Simulation summary

Compound	Symmetry	Case	Method	Result	experiment
ordered Mg₀.₅Zn₀.₅Se	P3m1	neutral missing Zn atom, (0001)-oriented, in-plane biaxial strain of -0.8%, supercell size 36 atoms	LAK	calculated widest band gap in the vicinity of the Fermi level 2.520 eV; calculated energy separation between the highest filled and lowest empty states 0.000 eV	-
TlInP2S7	C2	-	HSE06@PBE	calculated widest band gap in the vicinity of the Fermi level 2.786 eV; calculated energy separation between the highest filled and lowest empty states 2.786 eV	-
ordered Sn₀.₁₈₇₅Ge₀.₁₂₅Si₀.₆₈₇₅	Cm	neutral Sn-on-Si antisite (site 11 of 11), calculated in a cell of 48 atoms	hybrid DFT (HSE06)	calculated widest band gap in the vicinity of the Fermi level 0.371 eV; calculated energy separation between the highest filled and lowest empty states 0.371 eV	-
orthorhombic germanium(II) sulfide	Pnma	-	r2SCAN+rVV10	calculated widest band gap in the vicinity of the Fermi level 1.227 eV; calculated energy separation between the highest filled and lowest empty states 1.227 eV	band gap = 1.74 eV (orthorhombic, 4.2 K)
Ga8P7As	F-43m	-	DFT (PBE)	calculated widest band gap in the vicinity of the Fermi level 1.329 eV; calculated energy separation between the highest filled and lowest empty states 1.329 eV	-
ZnHgSTe	Pmm2	-	HSEsol	calculated widest band gap in the vicinity of the Fermi level 0.504 eV; calculated energy separation between the highest filled and lowest empty states 0.504 eV	-
ordered WSe₁.₅Te₀.₅	P3m1	neutral missing Se atom (site 1 of 3), calculated in a cell of 24 atoms	PBE0@PBE	calculated widest band gap in the vicinity of the Fermi level 1.538 eV; calculated energy separation between the highest filled and lowest empty states 1.538 eV	-
Sr2LaFeO6	R-3	Ba substituting for Sr, 1 in 6	DFT (LDA)	calculated widest band gap in the vicinity of the Fermi level 0.482 eV; calculated energy separation between the highest filled and lowest empty states 0.482 eV	-
hexagonal lanthanum trichloride	-	neutral missing La atom, calculated in a cell of 24 atoms	r2SCANh	calculated widest band gap in the vicinity of the Fermi level 4.626 eV; calculated energy separation between the highest filled and lowest empty states 0.356 eV; cell spin magnetic moment 3 μ_B; highest spin moment of any atom 0.410 μ_B	undoped LaCl3 (P63/m): band gap = 7.0 eV
SnGeSi₂O₈	Cmm2	-	DFT (r2SCAN)	calculated widest band gap in the vicinity of the Fermi level 3.293 eV; calculated energy separation between the highest filled and lowest empty states 3.293 eV	-
WMoS₃Se	Cm	-	r2SCAN+rVV10	calculated widest band gap in the vicinity of the Fermi level 0.943 eV; calculated energy separation between the highest filled and lowest empty states 0.943 eV	-
SiGe5N8	I-4	neutral O interstitial, 28-atom cell	HSE06@PBE	calculated widest band gap in the vicinity of the Fermi level 3.484 eV; calculated energy separation between the highest filled and lowest empty states 3.484 eV	-